First-principles data

Crystal  Space group  System  Theory  Remark  Result  observed
tetragonal TmMg2  #129  -  r2SCAN  4f levels left out  calculated band gap 0.00 eV  -
trigonal Cs3BiO  #144  -  r²SCAN+rVV10  -  E_f -1.00 eV/atom  -
tetragonal Sc3Rh5B2  #127  (101) facet  r2SCAN  -  surface energy γ 2.28 J/m^2  -
orthorhombic thorium pyrophosphate  #19  (001) facet  r2SCAN  -  surface energy γ 0.78 J/m^2  -
hexagonal Zr3Os3SiP2  #189  (20-21) facet  r2SCAN  -  workfunction 4.11 eV  -
monoclinic NbSe3Br  #12  -  r²SCAN+rVV10  -  density ρ 5.07 g/cc; energy relative to competing phases 40 meV per atom; cohesion energy 4.01 eV/atom  -
tetragonal CrFe2Pt4  #139  -  r2SCAN  -  site magnetic moment (max.) 3.38 μ_B; saturation magnetisation μ_0M_s 0.00 T; magnitude of the spin polarisation of the Fermi-level density of states 0.00 %; energy of the lowest non-ferromagnetic order relative to the ferromagnetic state -116 meV per magnetic atom  -
monoclinic LiPtAsS2  #4  -  rev-vdW-DF2  -  magnetization M 0.00 Bohr magnetons per atom  -
γ-P3N5  Imm2  -  r²SCAN+rVV10  -  density ρ 3.66 g/cc; energy relative to competing phases 56 meV per atom; cohesion energy 4.74 eV/atom  density = 3.65 g/cm³ (γ)
Al2O3  C2/c  -  r2SCAN  -  density ρ 3.68 g/cc; energy relative to competing phases 44 meV per atom; cohesion energy 6.41 eV/atom  Al2O3 (phase not stated): cohesive energy = 3077 kJ/mol (298 K, atomisation enthalpy at 25 C, from thermochemical cycle); Al2O3 (α, R-3c): density = 3.95 g/cm³ (298 K)
orthorhombic Li4MgPd4Ga  #65  -  r2SCAN  -  modulus of rigidity 31 GPa; Young's modulus of elasticity 76 GPa  -
cubic K3BiO3  #217  -  the study of doping limits (r²SCAN+rVV10, against HSE06's band edges)  -  E_CBM − E_pin for n-type doping 0.45 eV  -
monoclinic silver(II) sulfate  #11  -  r2SCAN  -  modulus of rigidity 18 GPa; Young's modulus of elasticity 46 GPa  -
cubic U3Ni3Sb4  #220  -  PBEsol  -  modulus of rigidity 63 GPa; Young's modulus of elasticity 163 GPa  -
orthorhombic LiAl5As4Te2  #26  -  r²SCAN+rVV10  -  E_f -0.66 eV/atom  -
cubic Cs2KYH6  #225  -  an estimate of Ce³⁺'s light (r²SCAN+U ΔSCF and a learned potential's force constants)  -  estimated Stokes shift of the Ce³⁺ emission 0.23 eV; predicted full width at half maximum of each of the two Ce³⁺ emission sub-bands at 300 K 311 meV  -
tetragonal Cs2MgBr2Cl2  #139  -  HSE06  -  calculated band gap 5.48 eV  -
M′-neodymium tantalate  -  -  r2SCAN  4f levels left out  calculated band gap 4.49 eV  -
monoclinic NaLi2NbSi4O12  #5  -  r2SCAN  -  E_f -2.85 eV/atom  -
tetragonal Ta3B2  #127  (110) facet  r2SCAN  -  surface energy γ 3.57 J/m^2  -
monoclinic K2Ti3O6  #11  -  r2SCAN  -  volume per atom 13.2 Å^3/atom  -
SrIn2As2  P63/mmc  -  the study of doping limits (r²SCAN, against HSE06's band edges)  -  p-type doping limit relative to the valence band maximum -1.11 eV; E_CBM − E_pin for n-type doping -0.61 eV  -
cubic MnRh4Ga3  #227  (111) facet  r2SCAN  -  surface energy γ 2.09 J/m^2  -
Nb10S18F3  P3m1  -  r²SCAN+rVV10  -  volume per atom 22.7 Å^3/atom  -